As measured, Si (Fd-3m) has a volume of 20.02 Å³/atom (300 K, diffraction). Within PBEsol, diamond cubic Si (Fd-3m) is found to have an average volume per atom of 20.0 Å3/atom.